anti-CdCl2-type dicesium oxide (-2.25% biaxial strain in the (0001) plane, other dimensions held) was studied in HSE06@PBE, where its calculated E_g (direct) equals 3.081 eV. Experiment gives unstrained Cs2O (R-3m) a smallest direct gap of 2.2 eV (powder, 4.2 K, optical absorption).

Within PW91, cubic Cs2AuInBr6 in Fm-3m, #225 (at 1.5 GPa) is found to have a cell volume per atom of 33.1 Å3/atom.

Within PBE+SOC, tetragonal RbSnBr2I in P4/mmm, #123 is found to have a formation energy from the elements of -1.17 eV/atom.

AlCl3 in C2/m (+2.4% biaxial strain in the (001) plane) was studied in PBE+D3(BJ), where its longest Cl bond length in the first coordination shell equals 2.350 Å and its ε_⊥ (normal to the (001) plane) equals -0.599 %.

Within DFT (r2SCAN), tetragonal ZrWO5 in I4mm, #107 (at 20 GPa) is found to have a cell volume per atom of 13.8 Å3/atom.

3R-copper aluminum dioxide was studied in DFT (r2SCAN) (remark: doubtful), where its harmonic mean of the directional hole effective masses equals 2.471 mₑ. In experiments on it, the hole mass is 0.6 m_e (delafossite 3R, single crystal, in the basal plane, 300 K, ARPES).

Within PET-MAD-S 1.6 (machine-learned potential), Zr3Ag3Hg2 in Pmm2 is found to have a cell volume per atom of 20.2 Å3/atom.

rhombohedral CaMgOS in R3m, #160 was studied in DFT (PBE), where its formation energy from the elements equals -2.21 eV/atom.

double perovskite Ba2YbRuO6 was studied in DFT (PBEsol), where its density equals 7.641 g cm⁻³, its average nearest-neighbor distance ⟨d_NN⟩ equals 2.168 Å, its cell parameter a equals 8.245 Å and its ⟨d⟩ from the Yb site to its 6 NNs equals 2.169 Å. In the lab, it shows a = 8.275 Å (100 K, neutron powder diffraction).

orthorhombic Ti3Mo3Si4 in Amm2, #38 was studied in PET-MAD-S 1.6 (machine-learned potential), where its lowest ω_opt(Γ) (< 0 if imaginary) equals 113.7 cm^-1.

Within rigid-ion Morse (force field), monoclinic TiGe2O6 in C2, #5 (-3% biaxial strain in the (010) plane) is found to have a cell volume per atom of 16.4 Å3/atom.

rhombohedral TaWMoN3 in R3, #146 (+4.5% biaxial strain in the (0001) plane, other dimensions held) was studied in DFT (r2SCAN) (remark: doubtful: the average over energy may be far from the value at the Fermi level itself, and can even change the other way), where its average DOS within approximately ±0.2 eV of the Fermi level equals 0.544 states/eV per atom.

Within DFT (PBE), orthorhombic CoCrO4 (cobaltous chromate) in Cmcm, #63 is found to have a net spin moment of 0.12 μ_B/atom.

hexagonal SnSb (tin antimonide) in P6/mmm, #191 (at 1.5 GPa) was studied in DFT (PBEsol), where its lowest ω_opt(Γ) (< 0 if imaginary) equals 18.26 cm^-1.

Within DFT (PBE), a sheet of MnBiSbTe4 is found to have a largest single-site spin moment (m_max) of 4.622 μ_B.

Within DFT (PBEsol), trigonal ZrSiC2 in P3m1, #156 is found to have a harmonic mean of the directional hole effective masses of 0.721 mₑ.

Within DFT (PBEsol), cubic Li3NbS4 in P-43m, #215 is found to have a lowest ω_opt(Γ) (< 0 if imaginary) of 86.09 cm^-1.

Within DFT (PBE), CuMnO2 in C2/m (+1.5% uniaxial strain along [010]) (remark: doubtful: the smearing may have much effect on the result) is found to have a net spin moment of 1.00 μ_B/atom.

AlV3O6 in Pm was studied in SevenNet-l3i5 (machine-learned potential) (remark: doubtful: it relaxed to a cell whose proportions differ from the given one's by over 8%), where its lowest ω_opt(Γ) (< 0 if imaginary) equals 71.05 cm^-1.

Within DFT (PBE), trigonal tellurium is found to have a Voigt–Reuss–Hill shear modulus of 15.55 GPa, an E_VRH of 37.01 GPa, an elastic tensor component C11 of 28.19 GPa, an elastic tensor component C12 of 5.31 GPa and an elastic tensor component C13 of 19.12 GPa. Experimentally, it has a shear modulus of 16 GPa (trigonal), a Young's modulus of 41 GPa, a C11 of 32.57 GPa (single crystal), a C12 of 8.45 GPa (single crystal) and a C13 of 24.9 GPa (single crystal).

Within PBE+U, monoclinic Ag3V2CrO6 in C2/m, #12 is found to have a cell parameter a of 12.68 Å, a lattice parameter b of 3.064 Å, a c-axis lattice parameter of 9.440 Å and a β (conventional cell) of 122.9 deg.

orthorhombic ordered Zr0.5Ti0.5C in Pmmn, #59 was studied in PET-OMAD-S (machine-learned potential) (remark: doubtful: it relaxed to a cell whose proportions differ from the given one's by over 8%), where its formation energy from the elements equals -0.79 eV/atom.

Within DFT (PBEsol), monoclinic ordered Zr0.25Ti0.75Si in Pm, #6 is found to have an average DOS within approximately ±0.4 eV of the Fermi level of 0.389 states/eV per atom.

Within DFT (PBEsol), rhombohedral elemental bismuth in R-3m, #166 (+1.5% biaxial strain in the (0001) plane, other dimensions held) is found to have an average nearest-neighbor distance ⟨d_NN⟩ of 3.098 Å, a shortest bond length from Bi to its first coordination sphere of 3.098 Å and a longest Bi bond length in the first coordination shell of 3.492 Å.

Within PET-OMat-S (machine-learned potential), tetragonal LaYAu2Bi4 in P4mm, #99 (-2% uniaxial strain along [100]) is found to have a cell volume per atom of 27.5 Å3/atom.

Ti3MoN2 in Imm2 (-1% biaxial strain in the (001) plane) was studied in DFT (r2SCAN), where its calculated bandgap energy equals 0.00 eV.

Within MACE-MPA-0 (machine-learned potential), ZnCdGaSc3O8 in R3m is found to have a formation energy from the elements of -2.70 eV/atom.

gamma-copper monoiodide in F-43m, #216 (-1.5% biaxial strain in the (111) plane) was studied in DFT (PBEsol) (remark: doubtful), where its static dielectric constant equals 7.7. When unstrained CuI (F-43m) is measured, the static permittivity is 6.5 (experimental value quoted from Hanson et al.).

Within MACE-MPA-0 (machine-learned potential), BaPbTi2O6 in Pmm2 (+3% biaxial strain in the (100) plane) is found to have a cell volume per atom of 14.6 Å3/atom.

cubic Ca2HgSb in Fm-3m, #225 was studied in DFT (PBEsol), where its B_0 equals 41 GPa.

tetragonal Co2PtNi5 in P4/mmm, #123 was studied in SevenNet-l3i5 (machine-learned potential), where its Voigt–Reuss–Hill shear modulus equals 96.23 GPa, its E_VRH equals 255.3 GPa, its elastic tensor component C11 equals 386.0 GPa, its elastic tensor component C12 equals 131.7 GPa, its elastic tensor component C13 equals 210.5 GPa and its elastic tensor component C33 equals 332.9 GPa.

orthorhombic W2AlN3 in Immm, #71 (at 4 GPa) was studied in DFT (PBEsol), where its cell parameter a equals 2.818 Å, its lattice parameter b equals 4.137 Å, its c-axis lattice parameter equals 9.592 Å, its density equals 12.97 g cm⁻³, its average nearest-neighbor distance ⟨d_NN⟩ equals 2.021 Å and its shortest bond length from W to its first coordination sphere equals 2.111 Å.